crystal	space group	case	method	remark	result	measured
germanium monosulfide	R3m	(11$\bar{2}$0) slab, 11.3 Å slab	PBEsol+SOC	-	CBM depth below vacuum 4.10 eV	GeS (Pnma): electron affinity 4.11 eV (photoemission ionisation energy minus band gap)
Cu$_{3}$TmBa$_{2}$O$_{6}$	P4/mmm	(101) slab, 7.3 Å slab	DFT-PBEsol	-	surface energy per unit area 0.86 J m-2	-
cryolite-type sodium hexafluoroscandate	-	(001) slab, 16.2 Å slab	r2SCAN+D3(BJ)	-	surface energy per unit area 0.64 J m-2	-
Sc$_{4}$SeS$_{2}$	R$\bar{3}$m	neutral vacant scandium site (3-fold site), 28-atom cell, chemical potentials of the pure elements	WC	doubtful: it includes the strain energy of another functional's geometry	energy of formation 2.38 eV	-
NaCoF3	Cmcm	Cl substituting for F (site 1 of 2), 1 in 18	DFT-PBEsol	doubtful	substitution energy E$_{sub}$ 2.37 eV	-
Zn3Cd5SeTe7	Pmm2	-	DFT-r2SCAN	-	strong-absorption edge at α = 10 × 10⁴ cm⁻¹ 2.572 eV; optical reflectance for 589 nm light 26.37 %; refractive index at 589 nm 3.087	-
ZnAgTi$_{4}$	P4/mmm	-	SevenNet-l3i5 (machine-learned potential)	-	elastic modulus C$_{44}$ 61.73 GPa; ν$_{H}$ 0.410; speed of sound (longitudinal, polycrystalline) 4.875 km s⁻¹; transverse sound velocity v$_{t}$ of the polycrystalline aggregate 1.901 km s⁻¹; Debye temperature from elastic constants 250.3 K	-
ZrTiSi	P4/nmm	-	MGGAC	-	electronic DOS in a window of about ±0.4 eV centered on the Fermi energy 0.740 states/eV per atom	-